Formula  Symmetry  Case  Theory  Remark  Result  measured
Fe3Al2Si3 (iron aluminum silicide)  P-1, triclinic  Ta-for-Fe substitution (12-fold site), substitution level 1/12  r2SCAN  doubtful  substitution energy 2.8 eV  -
Ca5Zn4Ge (calcium zinc germanide)  P4/mmm, tetragonal  (110) surface, 7.6-Å-thick slab  r²SCAN+SOC  doubtful: it includes the strain energy of another functional's geometry  surface energy 0.7 J/m2  -
CoPd3  I4/mmm  -  PBEsol  -  density of states within about 0.4 eV of the Fermi level 1.292 states/eV per atom; spin polarisation near the Fermi level -51.00 %; largest spin moment on one atom 2.084 μB  CoPd3 (alloy, Fm-3m): ordered moment = 2 μB (for Co, neutron diffuse scattering)
intermetallic Mg2NbPd3  P4/mmm, tetragonal  (110) surface, 10.3-Å-thick slab  r2SCAN  -  mean distance to the nearest neighbour 2.693 Å; distance between the film's outermost nuclei 8.860 Å; shortest distance between two atoms 2.644 Å  -
Cs3NaTe4  Immm  (010) surface, 9.7 Å film  r²SCAN+D3(BJ)  -  work function 3.6 eV  -
TaW3Mo4  Immm  -  PBEsol  without LO-TO splitting  top optical phonon 252 cm-1  -
C4CoHgN4S4  C2, monoclinic  neutral interstitial H, cell size N_atoms = 28  r2SCAN  -  largest shift of a host atom 0.614 Å  -
Pb2CdS3 (lead cadmium sulfide)  Cmcm, orthorhombic  (001) surface, 11.7-Å-thick slab  LDA  -  electron affinity 3.8 eV  -
CdI2 (cadmium iodide)  -  Ag-for-Cd substitution in a sheet, substitution level 1/12  r2SCAN  -  lattice constant a 4.280 Å; height between the outermost atoms 3.439 Å; mean distance from the doped site to its 6 nearest neighbours 2.980 Å; change in area per atom -0.364 %  -
intermetallic Co3Ni5  Cmmm, orthorhombic  Au-for-Ni substitution (site 3 of 3), substitution level 1/20  PBEsol  -  density of states within about 0.4 eV of the Fermi level 1.244 states/eV per atom; spin polarisation near the Fermi level -71.06 %; net spin moment of the cell 32.6 μB; largest spin moment on one atom 1.733 μB  -
Ir3Si2 (iridium silicide)  P-3m1, trigonal  -  r²SCAN-L  -  density of states within about 0.2 eV of the Fermi level 0.203 states/eV per atom  -
Na2ZrSe3 (sodium zirconium selenide)  C2/m, monoclinic  (010) surface, 6.0-Å-thick slab  mBEEF  -  ionization energy 5.9 eV  -